Calculated properties

PtNiCuAl3 (No. 156), uniaxial [1-100] strain of +2.4%
functional: MACE-MPA-0 (machine-learned potential)
volume: 13.3 A^3/atom

Cd2SO (No. 8)
functional: DFT-PBEsol
volume: 19.9 A^3/atom

Ni4Au (No. 166), under an applied pressure of 2 GPa
functional: hybrid DFT (HSE06)
remark: doubtful: the cell isn't fully relaxed
volume: 12.8 A^3/atom

antiperovskite Sr3SnO (Pm-3m), -1.6% uniaxial strain along [001]
functional: MACE-MPA-0+D3(BJ) (machine-learned potential)
volume: 26.3 A^3/atom

Sc2Se3 (No. 62), (001) biaxial strain, ε = +1.5%
functional: DFT-PBEsol
volume: 20.7 A^3/atom

Zr2Ag3 (No. 129), (100) biaxial strain, ε = +1%
functional: DFT-PBEsol
volume: 18.8 A^3/atom

LiNbO2 (P63/mmc), -1% biaxial strain in the (10-10) plane
functional: SOGGA
volume: 9.2 A^3/atom
experiment: unstrained LiNbO2 (P63/mmc): volume 9.66 Å³/atom (diffraction)

hcp Ru, uniaxial [11-20] strain of +3%
functional: rev-vdW-DF2
volume: 13.9 A^3/atom
experiment: unstrained Ru (P63/mmc): volume 13.57 Å³/atom (diffraction)

HfTi3N4Br4 (No. 6)
functional: r²SCAN+D3(BJ)
volume: 16.7 A^3/atom

Ge5Si3 (P-4m2)
functional: DFT (r2SCAN)
volume: 21.7 A^3/atom

Ba2ZnPb (Fm-3m)
functional: DFT (r2SCAN)
volume: 37.3 A^3/atom

Ta2VFeCo2 (No. 12)
functional: PET-OMat-S (machine-learned potential)
volume: 13.2 A^3/atom

Cd5Se3Te2 (No. 160)
functional: bond-order (force field)
volume: 30.0 A^3/atom

CaClI (No. 12), under an applied pressure of 1.5 GPa
functional: PBEsol+D3
volume: 30.3 A^3/atom

NaLiAg2HfS4 (No. 111), (001) biaxial strain, ε = -2%
functional: PET-OMat-S (machine-learned potential)
volume: 24.5 A^3/atom

D0c Pt3Al
functional: HSEsol+SOC
volume: 14.3 A^3/atom

YLuPBiO8 (No. 119)
functional: DFT (r2SCAN)
volume: 13.6 A^3/atom

ZrAuPb (No. 187)
functional: r²SCAN+SOC
volume: 21.7 A^3/atom

Nb2Fe (No. 140)
functional: HISS
volume: 15.3 A^3/atom

CdAl2Se4 (No. 121)
functional: rMS-RPBEl
volume: 26.9 A^3/atom
experiment: CdAl2Se4 (I-4): volume 25.20 Å³/atom (diffraction)

CsLiZnS2 (No. 119)
functional: DFT (r2SCAN)
volume: 23.1 A^3/atom

Cd4SSe3 (No. 160), (0001) biaxial strain, ε = +1%
functional: r²SCAN+D3(BJ)
volume: 27.8 A^3/atom

AlAsSiS (No. 156)
functional: HSE06+D3(BJ)
volume: 21.4 A^3/atom

Nb2WSi6 (No. 21)
functional: WC
volume: 14.1 A^3/atom

Mg3Er (No. 225)
functional: SevenNet-0 (machine-learned potential)
volume: 24.2 A^3/atom

Ge2Si5C (Pmm2)
functional: DFT-PBEsol
volume: 17.9 A^3/atom

2H-WTe2, uniaxial [0001] strain of +0.8%
functional: rVV10
volume: 26.8 A^3/atom

WSSe (No. 164), (0001) biaxial strain, ε = -0.8%
functional: PET-OMat-S+D3(BJ) (machine-learned potential)
volume: 18.6 A^3/atom

MnCN2 (No. 166)
functional: r²SCAN+rVV10
volume: 11.2 A^3/atom

Si2Ge3C (No. 44), (001) biaxial strain, ε = -0.5%
functional: hybrid DFT (HSE06)
volume: 17.7 A^3/atom

Pb5Se4Te (No. 166), (0001) biaxial strain, ε = +1%
functional: DFT-PBEsol
volume: 29.6 A^3/atom

hexagonal CrSi2, (0001) biaxial strain, ε = -2%
functional: DFT-PBEsol
volume: 11.2 A^3/atom
experiment: unstrained CrSi2 (P6422): volume 12.02 Å³/atom (diffraction)